[GGA-PBEsol] orthorhombic NaMgVO₄ in Cmcm, #63: energy of formation = -2.44 eV per atom
[SevenNet-l3i5+D3(BJ) (machine-learned potential)] monoclinic NaLiAl₂O₄ in C2/m, #12: lowest optical phonon at the zone centre (negative if imaginary) = 205.9 cm⁻¹
[rVV10] orthorhombic ZrSe₂ (zirconium(IV) selenide) in Pca2₁, #29: theoretical band gap = 0.65 eV [lab value: ZrSe2 (P-3m1): band gap = 1.12 eV (single crystal, optical absorption)]
[PET-OMat-S (machine-learned potential)] rhombohedral AlCu in R3̄m, #166, under uniaxial strain of +2.4% in the [0001] direction (remark: without LO-TO splitting): top optical phonon = 269 cm⁻¹
[GGA-PBE] ZnWO4 in P2/c, -2% biaxial strain in the (100) plane: mean electron mass = 1.30 electron masses
[GGA-PBEsol] InAlP2 in P3m1: volume = 22.8 Å³ per atom
[PET-OMat-S (machine-learned potential)] rock-salt CdTe in Fm-3m, -1.5% uniaxial strain along [110]: volume = 28.7 Å³ per atom [lab value: unstrained CdTe (F-43m): volume = 34.01 Å³/atom (diffraction)]
[GGA-PBE] PbSnAs2 in R3m: volume = 32.6 Å³ per atom